Computed values

According to r2SCAN, Fe6CoGa (space group P4/mmm) has a Wulff shape elongation of 1, an equilibrium crystal shape (ECS) flatness of 1.077, a weighted surface energy of the Wulff shape of 2.36 J m⁻², a formation energy of a 5-nanometer particle of 0.111 eV atom⁻¹ and an equilibrium morphology sphericity of 0.97.
According to BEEF-vdW, on RPBE's structures, the (111) surface of Ni (space group Fm-3m) (slab: large) has a H adsorption energy (BEEF-vdW) of -0.31 eV, an adsorption energy ΔE_ads of CO calculated with the BEEF-vdW functional of -1.507 eV and a BEEF-vdW adsorption energy of H relative to that of CO of 1.20 eV.
According to r2SCAN, orthorhombic IrSnO4 (space group Cmmm) has a calculated density of 9.04 g/cm3, an E_hull (compound itself excluded from the hull) of 94 meV atom⁻¹, a cohesive energy per atom of 4.94 eV atom⁻¹ and an electronic density of states at the Fermi level N(E_F) of 0.14 per eV per atom.
According to r2SCAN+rVV10, SrCu2Sb2 (space group P4/nmm) has an E_f of -0.51 eV atom⁻¹.
According to r2SCAN, trigonal MoHf2C3 (space group P-3m1) has a magnetization M of 0.00 Bohr magnetons per atom.
At the r2SCAN with independent particles and r2SCANh's gap, at long wavelengths level, monoclinic Mo8TiZr3O32 (space group C2) (gap: own, wavelength: 589, thickness: 500) shows a long-wavelength refractive index (IPA) of 2.25 and a static birefringence Δn (IPA) of 0.185.
At the r2SCAN+U+rVV10 level, trigonal WTi2O6 (space group P-31m) shows a calculated smallest direct gap of 0.40 eV.
According to r2SCAN, the neutral cobalt vacancy in cubic CoFe7 (space group Im-3m) (Co-rich conditions) has a formation enthalpy of 2.79 eV.
At the r2SCAN+U level, the monoclinic Mo16ScY15O48(021) surface (space group Cm) shows a surface energy σ of 1.61 J m⁻².
At the r2SCAN level, the neutral nitrogen vacancy in tetragonal Hf3MgN4 (space group I4/mmm) shows a change in net spin moment caused by a single vacancy of 0.00 μ_B.
According to r2SCAN, double perovskite PtZnLa2O6 has a high-frequency dielectric constant ε_∞ (r2SCAN) of 5.76.
At the r2SCAN level, Fe3Rh3Sn2 (space group Pmmm) shows a volume per atom of 14.8 Å³/atom.
At the r2SCAN level, the cubic In(110) surface (space group Fm-3m) shows an electron work function of 3.95 eV. In the lab, In (I4/mmm) shows a work function of 4.12 eV.
At the r2SCAN+U level, CrTi2O5 (space group P-1) shows a calculated density of 4.48 g/cm3 and an E_hull (compound itself excluded from the hull) of -1 meV atom⁻¹.
At the derived from r2SCAN, and from the RPA on the lowest face (on RPBE's orbitals, with r2SCAN's relaxation) level, HoIn (space group Pm-3m) shows a product of shear modulus and interatomic spacing divided by the surface energy in the random phase approximation of 6.08.
According to r2SCAN, tetragonal TlGd (space group P4/mmm) has a largest atomic magnetic moment of 7.45 μ_B, a magnetization of 0.00 T, a magnitude of the spin polarisation of the Fermi-level density of states of 0.00 % and a lowest energy among non-FM spin configurations, referenced to FM of -36 meV per magnetic atom.